compound & space group & case & expt. & functional & result \\
\hline
zirconium vanadium nitride ZrV$_{2}$N & Cmmm & at 5 GPa & - & r²SCAN & volume 13.0 Å³ per atom \\
dhcp aluminum & P6$_{3}$/mmc & +1.5% biaxial strain in the (0001) plane & unstrained Al (Fm-3m): volume 16.41 Å³/atom (diffraction) & EAM (force field) & volume 16.9 Å³ per atom \\
Nb$_{2}$W$_{4}$C$_{3}$N$_{3}$ & P3m1 & - & - & PET-OMat-S (machine-learned potential) & bulk modulus 341 GPa \\
Au3GaTe4 & I-42m & - & - & PET-OMat-S (machine-learned potential) & formation energy -0.16 eV per atom \\